Q: What does PBE give for CoIr [R-3m] (remark: not the ground state)?
A: The a-axis length is 2.665 Å, the cell parameter along the c axis is 12.61 Å, the ρ_calc is 16.14 g cm⁻³, the average nearest-neighbor distance is 2.604 Å and the minimum atomic pair distance r_min is 2.604 Å.

Q: What does r2SCAN+D3(BJ) give for the (11-20) surface of ScInAl2N4 [P3m1] (8.3 Å film)?
A: The specific surface energy is 1.79 J/m².

Experimentally, undoped CuBS2 (I-42d) has a band gap of 3.61 eV (powder, UV-Vis diffuse reflectance).
Q: What does PBE give for Cl at the S position in chalcopyrite CuBS2 (1/16 substitution)?
A: The computed largest Eg near the Fermi energy is 0.949 eV and the computed energy gap between occupied and unoccupied states is 0.000 eV.

When W0.5Mo0.5S2 (alloy, P63/mmc) is measured, the band gap is 2.2 eV (1 layer, 300 K, scanning tunnelling spectroscopy).
Q: What does HSE06@PBE give for a sheet of ordered W0.5Mo0.5S2 [Pmmn] (1L)?
A: The computed band-gap energy is 2.37 eV.

Q: What does rSCAN give for P substituting for O (next to 1 W) in WMoO6 [P4cc] (1 in 24) (remark: doubtful: it includes the strain energy of another functional's geometry)?
A: The energy of substitution is 5.78 eV.

Q: What does PBEsol give for the (11-20) surface of LaLuO3 (lanthanum lutetium oxide) [P3m1] (5.6 Å thick film)?
A: The electron affinity is 1.44 eV.

Task: estimate the PBEsol result for Ga4AlN4P [R3m].
Answer: density of states within about 0.4 eV of the Fermi energy 0.083 states/eV per atom

Q: What does LDA give for SnZrS4 [P2/m]?
A: The volume is 21.4 Å^3/atom.

Q: What does LDA give for a neutral O monovacancy (site 4 of 4) in ordered ZrGe0.5Si0.5O4 [Cmm2] (relative to the pure elements, supercell of 24 atoms) (remark: doubtful: it includes the strain energy of another functional's geometry)?
A: The E_form is 4.98 eV.

Q: What does PBE0@PBE give for the (100) surface of Si3GeSn2 [I-4m2] (H-terminated 8.3 Å slab)?
A: The computed band-gap energy is 2.15 eV.

Task: estimate the PBE result for the (100) surface of ordered Zr0.5Ti0.5Si [Pmn21] (5.6 Å thick film).
Answer: work function 3.87 eV

Task: estimate the SCAN result for OsO2 (osmium(IV) oxide) [P42/mnm].
Answer: density of states within about 0.4 eV of the Fermi energy 0.380 states/eV per atom

Task: estimate the HSE06@PBE result for a (110) film of InAs (indium monoarsenide) (thickness of about 9 Å, with substitution of the outermost As by Sb).
Answer: computed band-gap energy 1.18 eV

Q: What does PBE give for a neutral O monovacancy (site 2 of 4) in ordered Hf0.5Zr0.25Ti0.25O2 [Cmm2] (simulation box of 24 atoms)?
A: The computed largest Eg near the Fermi energy is 2.581 eV and the computed energy gap between occupied and unoccupied states is 0.040 eV.

Task: estimate the PBEsol result for the (100) surface of η2-CuAl (8.8 Å thick film).
Answer: density of states within about 0.2 eV of the Fermi energy 0.354 states/eV per atom

Experimentally, the (111) surface of SrF2 (Fm-3m) has a surface energy of 0.42 J/m² (single crystal, (111) face, cleavage).
Task: estimate the rSCAN result for the (111) surface of fluorite-type strontium difluoride (16.6 Å thick film) (remark: doubtful: it includes the strain energy of another functional's geometry).
Answer: specific surface energy 0.44 J/m²

Task: estimate the PBEsol result for Hf5AlN8 [I-4m2] (far pair) (remark: doubtful: the moment doesn't fit the electron count, so bands are partly filled on this k-mesh).
Answer: net spin magnetic moment per cell 1.663 Bohr magnetons and max. atomic spin moment ms 0.085 Bohr magnetons

Task: estimate the vdW-DF-cx result for TaHfSe4 [P2/m].
Answer: ΔHf -1.07 eV atom⁻¹

Task: estimate the PBEsol result for the (110) surface of zinc-blende indium monobismuthide (9.5 Å thick film).
Answer: ionization potential (IP) 4.16 eV

Task: estimate the PBE result for IrSeTe [R3] (remark: doubtful).
Answer: density of states within about 0.4 eV of the Fermi energy 0.653 states/eV per atom

Q: What does PBEsol give for WSiC2 [P63mc]?
A: The a-axis length is 3.083 Å and the cell parameter along the c axis is 11.22 Å.

Task: estimate the r2SCAN result for RuCuAl4 [P4/mmm].
Answer: density of states within about 0.4 eV of the Fermi energy 0.460 states/eV per atom

Task: estimate the LDA result for the (10-11) surface of ordered Ge0.75Si0.25 [R-3m] (H-terminated 6.8 Å slab).
Answer: ionization potential (IP) 4.86 eV

As measured, NbN (phase not stated) has a work function of 3.92 eV.
Task: estimate the PW91 result for the (11-20) surface of WC-type niobium(III) nitride (10.2 Å thick film).
Answer: work function 3.66 eV

Task: estimate the PET-OMat-S (machine-learned potential) result for the (100) surface of Cu2Ni [Immm] (6.2 Å thick film).
Answer: specific surface energy 1.95 J/m²

Q: What does PBE+D3(BJ) give for a neutral N vacancy (next to 2 Ge and 1 Si) in Si3Ge3N8 [R3] (28-atom cell, from the pure elements) (remark: doubtful: it includes the strain energy of another functional's geometry)?
A: The E_form is 3.28 eV.

Q: What does HSE06@PBE give for a sheet of ordered Sn0.5Ge0.5Se [P21/m] (2L)?
A: The computed band-gap energy is 1.15 eV.

Q: What does MACE-MPA-0 (machine-learned potential) give for Nb substituting for V in ZrTi2VC4 [Pmmm] (1 in 4)?
A: The energy of substitution is -0.27 eV.

Task: estimate the PW91 result for the (110) surface of ordered W0.5Mo0.5Si2 [P4/mmm] (9.0 Å thick film).
Answer: density of states within about 0.2 eV of the Fermi energy 0.424 states/eV per atom

As measured, Y2O3 (cubic, Ia-3) has a mean surface energy of 1.66 J/m² (surface enthalpy).
Task: estimate the PBEsol result for the (010) surface of Y2O3 (yttrium sesquioxide) [Pccn] (12.1 Å thick film).
Answer: specific surface energy 0.64 J/m²

Task: estimate the PBE result for the (010) surface of ordered Ba0.5Sr0.5 [Cmmm] (13.4 Å thick film).
Answer: density of states within about 0.2 eV of the Fermi energy 1.197 states/eV per atom

Q: What does PBE0 give for ordered Sc0.5In0.25Al0.25N [R-3m]?
A: The computed band-gap energy is 3.29 eV.